{"compound": "Ba2CoPtN", "space_group": "P4/mmm", "system": "at 2 GPa", "method": "DFT-PBEsol", "atomic volume [Å3/atom]": 21.3}
{"compound": "PdNi5Te6Se2", "space_group": "R3m", "system": "at p = 2 GPa", "method": "DFT-PBEsol", "atomic volume [Å3/atom]": 20.1}
{"compound": "Sr4Ni3PtIn4", "space_group": "Pm", "method": "MACE-MPA-0 (machine-learned potential)", "atomic volume [Å3/atom]": 24.2}
{"compound": "Nb3PbC", "space_group": "Cmcm", "method": "PET-OMat-S (machine-learned potential)", "atomic volume [Å3/atom]": 17.3}
{"compound": "YScInN3", "space_group": "Imm2", "system": "+1.5% uniaxial strain along [001]", "method": "DFT-PBEsol", "atomic volume [Å3/atom]": 12.8}
{"compound": "Sc2Pt8P", "space_group": "P4/mmm", "system": "at p = 1.5 GPa", "method": "DFT-r2SCAN", "atomic volume [Å3/atom]": 15.6}
{"compound": "Hf2NiSi2", "space_group": "C2/m", "system": "-2.4% (001) biaxial strain", "method": "DFT-r2SCAN", "atomic volume [Å3/atom]": 15.0}
{"compound": "C34H42N6NiS4", "space_group": "P-1", "system": "at p = 3 GPa", "method": "HSE06+D3(BJ)", "remark": "doubtful: the cell isn't fully relaxed", "atomic volume [Å3/atom]": 8.4, "measured": "C34H42N6NiS4 (P-1) at ambient pressure: volume = 10.96 Å³/atom (296 K, diffraction)"}
{"compound": "Ca2Pd6Ga", "space_group": "C2/m", "method": "DFT-HSE06", "atomic volume [Å3/atom]": 18.2}
{"compound": "Co2NiCuAl4", "space_group": "Pmm2", "method": "DFT-r2SCAN", "atomic volume [Å3/atom]": 11.8}
{"compound": "Sr2LuFeO6", "space_group": "Fm-3m", "method": "DFT-r2SCAN", "atomic volume [Å3/atom]": 12.7}
{"compound": "RhSbS", "space_group": "Pmn21", "system": "under uniaxial strain of -1.5% in the [100] direction", "method": "DFT-PBEsol", "atomic volume [Å3/atom]": 18.6}
{"compound": "TiRh2Al", "space_group": "Fm-3m", "method": "DFT (LDA)", "atomic volume [Å3/atom]": 13.6}
{"compound": "CrNb2CN2", "space_group": "P-3m1", "method": "DFT (LDA)", "atomic volume [Å3/atom]": 10.0}
{"compound": "CsIF6", "space_group": "R-3m", "method": "DFT (LDA)", "atomic volume [Å3/atom]": 17.9}
{"compound": "Ca4GeTe2S3", "space_group": "C2", "system": "under uniaxial strain of -1.6% in the [100] direction", "method": "SevenNet-l3i5 (machine-learned potential)", "atomic volume [Å3/atom]": 26.9}
{"compound": "TeAsI", "space_group": "P21/m", "method": "rev-vdW-DF2", "atomic volume [Å3/atom]": 32.8}
{"compound": "Mg5ZnSTe5", "space_group": "P3m1", "method": "PET-OMat-S+D3(BJ) (machine-learned potential)", "atomic volume [Å3/atom]": 30.2}
{"compound": "Rb3CrTe4", "space_group": "I-43m", "system": "-1.5% (001) biaxial strain", "method": "SOGGA", "atomic volume [Å3/atom]": 37.9}
{"compound": "ZnS", "space_group": "P3m1", "system": "at p = 2 GPa", "method": "DFT-HSE06", "atomic volume [Å3/atom]": 19.5, "measured": "ZnS (10-layer polytype, P63mc) at ambient pressure: volume = 19.76 Å³/atom (diffraction)"}
{"compound": "PtAgF6", "space_group": "R-3", "system": "under uniaxial strain of +1% in the [1-100] direction", "method": "DFT-r2SCAN", "atomic volume [Å3/atom]": 13.6}
{"compound": "TiRuAl2", "space_group": "F-43m", "system": "+1.5% biaxial strain in the (111) plane", "method": "DFT-PBEsol", "atomic volume [Å3/atom]": 14.5}
{"compound": "BaAlBr6", "space_group": "Fm-3m", "method": "DFT-PBEsol", "atomic volume [Å3/atom]": 44.3}
{"compound": "TaMo2Se2Te4", "space_group": "P3m1", "method": "BEEF-vdW", "atomic volume [Å3/atom]": 26.5}